Formula, Symmetry, System, Theory, Remark, ΔHf [eV/atom], experiment
SrCaTi2O6, "Fm-3m, cubic", -, MACE-MPA-0+D3(BJ) (machine-learned potential), -, -3.35, -
Sc3InN4, "C2/m, monoclinic", -, r2SCAN, doubtful: it includes the strain energy of another functional's geometry, -1.62, -
NaBa3BiO6, "R-3c, rhombohedral", -, PBE+D3, doubtful: it includes the strain energy of another functional's geometry, -2.14, -
Hf5ZrN6, "C2/m, monoclinic", -, PBE, doubtful: it includes the strain energy of another functional's geometry, -1.88, -
LuS, "P63/mmc, hexagonal", -, vdW-DF2, doubtful: it includes the strain energy of another functional's geometry, -1.76, "LuS (Fm-3m): formation enthalpy -416.6 kJ/mol (powder, 298 K, Knudsen effusion mass spectrometry with Gibbs-Duhem integration)"
C40 TaSi2, "P6222, hexagonal", -, vdW-DF-cx, doubtful: it includes the strain energy of another functional's geometry, -0.52, "formation enthalpy -28.5 kcal/mol (hexagonal, 298 K)"
HfZr3, "P-6m2, hexagonal", -, PBE, doubtful: it includes the strain energy of another functional's geometry, 0.00, -
CdSnO3, "R32, rhombohedral", -, PBE, doubtful: it includes the strain energy of another functional's geometry, -1.26, -
Ru2GeSi, Pmn21, -, PBEsol, -, -0.42, -
ZnCd2Mn3Te6, "P312, trigonal", -, PBE, not the ground state, -0.12, -
Mo3WTe8, -, ultrathin sheet, PBEsol, -, -0.21, -
Ga8Te3Se3S2, "Pm, monoclinic", -, r2SCAN, doubtful: it includes the strain energy of another functional's geometry, -0.59, -
hexagonal ZnTiO3, -, -, PBEsol, -, -2.45, formation enthalpy -2.681 eV/atom (298 K)
Sb4SeS2Te3, "Cm, monoclinic", -, PBEsol, -, 0.04, -
Mg6TeSeO12, "R-3, rhombohedral", -, MACE-MPA-0+D3(BJ) (machine-learned potential), -, -2.28, -
Ga2TeSe, "R3m, rhombohedral", -, LDA, doubtful: it includes the strain energy of another functional's geometry, -0.40, -
TaNb2V3N6, "P-6, hexagonal", -, PET-OMat-S (machine-learned potential), -, -1.05, -
HfTaN2, "P-6, hexagonal", -, SevenNet-0 (machine-learned potential), -, -1.26, -
In2B2AsP3, "Fmm2, orthorhombic", -, PBE, -, 0.10, -
NiSiAs, "F-43m, cubic", -, LDA, -, -0.20, -
Ga2Al3As2P3, "Cm, monoclinic", -, rSCAN, doubtful: it includes the strain energy of another functional's geometry, -0.62, -
gamma-AlH3, -, -, PBE, doubtful: it includes the strain energy of another functional's geometry, 0.00, "formation enthalpy -7.1 kJ/mol (powder, DSC)"
schafarzikite-type ZnSb2O4, -, -, MACE-MPA-0 (machine-learned potential), -, -1.51, -
Ag4Ga4S6TeSe, "P1, triclinic", -, LDA, doubtful: it includes the strain energy of another functional's geometry, -0.46, -